Simulation summary

LDA gives GaAl2P2N (Imm2) a volume of 16.5 Å³/atom.
r2SCAN predicts that Hf2Si (I4/mcm, tetragonal) (+1.2% biaxial strain parallel to (001)) has a volume of 18.9 Å³/atom.
PET-OMAD-S (machine-learned potential) gives Mg2HgTe3 (Cc, monoclinic) a volume of 33.7 Å³/atom.
r2SCAN predicts that Ba2Bi2O2Se3 (C2/m, monoclinic) has a volume of 27.0 Å³/atom. Experiment gives Ba2Bi2O2Se3 (P21/c) a volume of 26.45 Å³/atom (295 K, diffraction).